Simulation summary

Formula; Space group; System; Functional; Remark; Result; expt.
CsLaAu₄O₈ (cesium lanthanum gold oxide); I4̄; -; PBE+D3; doubtful: it includes the strain energy of another functional's geometry; energy of formation -1.0 eV per atom; -
SSeTa; -; sheet; PBEsol; doubtful; work function 5.5 eV; -
YScGa2N4; R-3m; -; PET-MAD-S 1.6 (machine-learned potential); -; energy of formation -1.1 eV per atom; -
ScGaAl₄N₆ (scandium gallium aluminum nitride); P3m1; -; SevenNet-0 (machine-learned potential); -; energy of formation -1.3 eV per atom; -
La2NiLiSb4; P-4m2; -; PBE; -; volume 25 Å³ per atom; -
hexagonal-diamond Ge; -; uniaxial strain ∥ [112̄0]: +0.5%; GFN1-xTB (tight binding); -; volume 24 Å³ per atom; unstrained Ge (Fd-3m): volume 22.64 Å³/atom (298 K, diffraction)
AsSc₃SeTe₅; Cm; -; rVV10; doubtful; density of states within about 0.2 eV of the Fermi level 0.229 states/eV per atom; -
BaAl₂TiO₆ (barium aluminum titanium oxide); P4/mmm; -; PET-OMat-S (machine-learned potential); -; volume 11 Å³ per atom; -
AlGa₃N₂P₂; P3m1; -; PBEsol; -; energy of formation -0.4 eV per atom; -
SeTeW; -; sheet, +1% uniaxial strain along the shortest lattice vector; PBE; -; ionization potential 4.8 eV; -
tetragonal BaO₃Ti; -; -1.5% (100) biaxial strain; PBE; -; theoretical band gap 1.8 eV; unstrained BaO3Ti (tetragonal, P4mm): band gap 3.3 eV
Y₂Sc₄GaN₇ (yttrium scandium gallium nitride); R3m; -; PET-OMat-S (machine-learned potential); -; "elastic constant C44 86.92 GPa; Poisson's ratio (Hill average) 0.273; longitudinal speed of sound in a polycrystal 7.763 km/s; transverse speed of sound in a polycrystal 4.338 km/s; elastic Debye temperature 625.0 K"; -
SrTi₂ZrO₆ (strontium titanium zirconium oxide); P4/mmm; under 12 GPa pressure; PBEsol; -; "lattice constant a 3.786 Å; lattice constant c 7.524 Å; density 5.705 g/cm³; mean distance to the nearest neighbour 2.027 Å; shortest distance from Sr to its first shell of neighbours 2.677 Å; longest distance from Sr to its first shell of neighbours 2.807 Å"; -
Hf₄NbN₅ (hafnium niobium nitride); I4/mmm; +2.4% (100) biaxial strain; PET-OMat-S (machine-learned potential); -; "energy relative to the unstrained cell 18.12 meV/atom; mean in-plane stress, positive in tension 10.32 GPa"; -
LiLaSnP₂ (lithium lanthanum tin phosphide); Pmmm; -; PBEsol; -; "lattice constant a 4.030 Å; lattice constant b 4.058 Å; lattice constant c 6.252 Å; density 5.303 g/cm³; mean distance to the nearest neighbour 2.663 Å"; -
Ag-Cu-In compound Ag₄Cu₃In₃; Amm2; under 10 GPa pressure; PBEsol; -; volume 16 Å³ per atom; -